First-principles data

| crystal | space group | system | method | remark | maximum zone-center phonon frequency (no LO-TO splitting) [cm⁻¹] | expt. |
|---|---|---|---|---|---|---|
| SnGeSeTe | No. 26 | - | r²SCAN+rVV10 | without LO-TO splitting | 201 | - |
| BaNiF₆ (barium hexafluoronickelate(IV)) | No. 166 | - | r2SCAN meta-GGA | without LO-TO splitting | 634 | - |
| PtTiTe₄ | No. 164 | - | vdW-DF2 | without LO-TO splitting | 215 | - |
| Ag₂CuAu₃ | No. 12 | - | HSE06 hybrid DFT | without LO-TO splitting | 161 | - |
| HfTiSnO6 | P312 | at 1.5 GPa | r2SCAN meta-GGA | without LO-TO splitting | 737 | - |
| Zn₂In₇ | No. 162 | - | r2SCAN meta-GGA | doubtful: it relaxed to a cell whose proportions differ from the given one's by over 8%; without LO-TO splitting | 150 | - |
| GeBiSe₃ | No. 148 | - | rev-vdW-DF2 | without LO-TO splitting | 299 | - |
| Pb4SnTe5 | Immm | - | r2SCAN meta-GGA | without LO-TO splitting | 115 | - |
| Nb2Pd | Fmmm | -1% biaxial strain in the (100) plane | GGA-PBEsol | without LO-TO splitting | 240 | - |
| Al₂Cu₃Ag₂ | No. 12 | uniaxially strained by -1% along [001] | GGA-PBEsol | without LO-TO splitting | 280 | - |
| Al₃CuNi₂ | No. 164 | - | MACE-MPA-0 (machine-learned potential) | without LO-TO splitting | 323 | - |
| CdMg₂S₃ | No. 9 | - | GGA-PBEsol | without LO-TO splitting | 345 | - |
| GaIn₂YN₄ | No. 6 | - | SevenNet-0 (machine-learned potential) | without LO-TO splitting | 550 | - |
| SiO2 | Ibam | -1.2% biaxial strain in the (010) plane | GGA-PBEsol | without LO-TO splitting | 1204 | unstrained SiO2 (P42/mnm): highest zone-centre phonon 966.2 cm⁻¹ (Raman) |
| Sn₇Si₅C₂ | No. 160 | - | SevenNet-l3i5 (machine-learned potential) | doubtful: it relaxed to a cell whose proportions differ from the given one's by over 8%; without LO-TO splitting | 617 | - |
| PbSn₂SiO₈ | No. 12 | - | GGA-PBEsol | without LO-TO splitting | 753 | - |
| Nb₂Ta₂CN₃ | No. 25 | - | GGA-PBEsol | without LO-TO splitting | 645 | - |
| Ba₂As | No. 139 | - | GGA-PBEsol | without LO-TO splitting | 140 | - |
| Mo₄WC₅ | No. 187 | - | GGA-PBEsol | without LO-TO splitting | 732 | - |
| CoGe2 | Fm-3m | - | GGA-PBEsol | without LO-TO splitting | 223 | - |
| TaZrSi | No. 129 | - | GGA-PBEsol | without LO-TO splitting | 358 | - |
| Ga₂In₃P₂Sb₃ | No. 5 | +1.6% (010) biaxial strain | GGA-PBEsol | without LO-TO splitting | 323 | - |
| CuZr₂P | No. 38 | - | PET-OMat-S (machine-learned potential) | without LO-TO splitting | 338 | - |
| ZrCu5P | P4/mmm | - | HSE06 hybrid DFT | without LO-TO splitting | 256 | - |